Calculated properties

| Compound | Symmetry | Case | experiment | Functional | Remark | Result |
|---|---|---|---|---|---|---|
| AuYSi | P-62m | - | AuYSi (P63mc): volume = 20.03 Å³/atom (diffraction) | r²SCAN | - | cell volume per atom 19.6 Å^3/atom |
| cadmium cyanamide (CdCN2) | R-3m | temperature: 300, mass of: Cd, mass: 24.3 | - | Boltzmann equation in r²SCAN, with Cd's mass set to 24.3 | - | wave-like tunneling fraction of the lattice thermal conductivity at room temperature from the Boltzmann transport equation in r2SCAN with the mass of one element altered 5.32 %; four-phonon scattering fraction for heat-carrying modes at room temperature from the Boltzmann transport equation with r2SCAN and an altered atomic mass for one element 28.1 %; mean free path Λ50 at which the normalized cumulative κ_lat reaches 0.5 (r²SCAN BTE, one element's mass modified, T = 300 K) 14.1 nm; r2SCAN phonon thermal conductivity in the a direction at room temperature from Boltzmann transport theory with one element's mass artificially altered 9.02 W/m·K; κl,b (300 K, BTE, r2SCAN, mass substitution on one element) 9.02 W/m·K; lattice thermal conductivity along the c axis at room temperature (BTE, r2SCAN, one element's mass modified) 13.91 W/m·K |
| CrSbO4 | I41md | - | - | r²SCAN | - | shear modulus G 115 GPa; E 295 GPa |
| ε-dititanium nitride | P42/mnm | - | - | r²SCAN | - | ρ(300 K) for 8 nm × 8 nm wire (r2SCAN, SOC-corrected where applicable) 18.5 micro-ohm cm; Drude transport lifetime τtr at room temperature 13.7 fs; phonon contribution to the resistivity at 77 K from Ziman's formula with the r2SCAN functional and any spin-orbit coupling (SOC) correction 1.46 micro-ohm cm; unscreened plasma frequency ωp from the r²SCAN functional 3.95 eV; temperature coefficient of the phonon-limited resistivity at room temperature (r2SCAN, with any spin-orbit correction) 0.451 % per K; resistivity anisotropy ρ_max/ρ_min (r2SCAN, with any spin-orbit correction) 2.90 |
| Al2InP3 | Cmc21 | - | - | HSE | - | E_form -0.60 eV/atom |
| NiAs-type SnIr | - | (11-20)-oriented surface | - | r²SCAN | - | specific surface energy 1.59 J/m^2 |
| InRbTe2 | I4/mcm | - | - | AMSET without the carriers' screening of phonons (r²SCAN's bands fitted to HSE06's, with spin-orbit coupling) | - | μn at 900 K from AMSET 20 cm² V⁻¹ s⁻¹; (S²σ)_max (n-type, T = 900 K, AMSET) 9.2 μW/(cm K²); AMSET thermopower at n = 10¹⁹ cm⁻³ and T = 900 K -363 μV K⁻¹; peak n-type ZT at 900 K with an assumed lattice thermal conductivity 0.57; AMSET-calculated n-type mobility at 900 K along the axis with the second-highest mobility 17 cm² V⁻¹ s⁻¹; electron POP scattering rate at 900 K (undoped crystal) 228.1 per ps |
| magnesium sulfide (MgS) | F-43m | - | - | HSE | - | theoretical energy band gap 4.57 eV |
| ZrGd2O5 | P21/c | temperature: 300 | - | r²SCAN+U | without scattering by spins | r2SCAN+U Boltzmann-transport lattice thermal conductivity κl along the highest-κ direction at room temperature 2.15 W/m·K; average lattice thermal conductivity of the isotopically pure crystal at room temperature (BTE, r2SCAN+U) 1.81 W/m·K; BTE-calculated LTC along the a axis at room temperature using r2SCAN+U 1.67 W/m·K; lattice thermal conductivity along the b axis at room temperature (BTE, r2SCAN+U) 2.15 W/m·K; c-axis lattice thermal conductivity at room temperature from the Boltzmann transport equation with r2SCAN+U 1.51 W/m·K |
| Nb2Ta2Ti | R-3m | - | - | r²SCAN | - | shear modulus G 48 GPa; E 131 GPa |
| Au2SrSiSe4 | I222 | - | - | HSE | - | theoretical minimum direct band gap 1.73 eV |
| InKRb2F6 | Fm-3m | - | - | r²SCAN | - | high-frequency dielectric constant ε∞ (r2SCAN) 2.02 |
| MoTa4 | I4/mmm | - | - | r²SCAN | - | shear modulus G 58 GPa; E 159 GPa |
| Sn3Ni8Mn5 | R-3m | - | - | r²SCAN | - | cell volume per atom 13.4 Å^3/atom |
| V6C2N | P-31m | (0001)-oriented surface | - | r²SCAN | - | specific surface energy 3.44 J/m^2 |
| scheelite-type yttrium orthovanadate | - | (001)-oriented surface | - | r²SCAN+rVV10 | - | IP 7.57 eV |